Computed values

| compound | symmetry | system | experiment | theory | remark | result |
|---|---|---|---|---|---|---|
| Mg3Au | - | (0001) film, about 13 Å thick, with Ag for the outermost Mg | - | DFT-PBE | - | DOS near EF (about ±0.2 eV) 0.409 states/eV per atom |
| ordered Si0.5Ge0.5C | #115 | - | - | GFN1-xTB (tight binding) | - | B0 184 GPa |
| Cu2SnBi(11-20) surface | #187 | 8.5 Å slab | - | PET-OMat-S (machine-learned potential) | - | surface energy γ 0.68 J m⁻² |
| PdNiSi4(11-20) surface | #166 | 7.9 Å slab | - | rev-vdW-DF2 | - | DOS near EF (about ±0.2 eV) 0.278 states/eV per atom |
| HfZrO4 | I41/a | neutral Hf vacancy, 24-atom cell | - | BLYP | - | total magnetic moment per cell 4 Bohr magnetons; max. atomic spin moment ms 0.591 Bohr magnetons |
| karrooite (magnesium dititanate) | - | (001) slab, 10.1 Å slab | - | rigid-ion Morse (force field) | - | surface energy γ 1.41 J m⁻² |
| ordered Ga0.75Al0.25N | #6 | cadmium-for-gallium substitution (site 2 of 3), 1 of 12 replaced | Ga0.75Al0.25N (alloy, P63mc): band gap 3.95 eV (film, 106 nm, 300 K, spectroscopic ellipsometry) | DFT (LDA) | - | theoretical widest band gap in the vicinity of the Fermi level 2.187 eV; theoretical energy of the lowest unoccupied state relative to the highest occupied state 0.000 eV |
| rutile germanium dioxide(100) surface | #136 | 11.1 Å slab | bulk GeO2 (rutile, P42/mnm): band gap 4.68 eV | PBE0@PBE | - | theoretical direct band gap 4.672 eV |
| monoclinic indium germanate(110) surface | - | 5.3 Å slab | - | DFT-PBEsol | - | conduction band minimum below the vacuum level 5.81 eV |
| ordered Na2Se0.5S2.5 | #8 | - | - | vdW-DF-cx | doubtful | electron effective mass m* 0.52 m₀ |
| ordered ZnSe0.5S0.5 | #31 | - | - | DFT-PBEsol | - | cell volume per atom 20.7 Å3/atom |
| wurtzite ZnTe | P63mc | neutral Zn vacancy, 36-atom cell, Zn-rich | - | DFT-PBE | doubtful: it includes the strain energy of another functional's geometry | ΔEf 1.81 eV |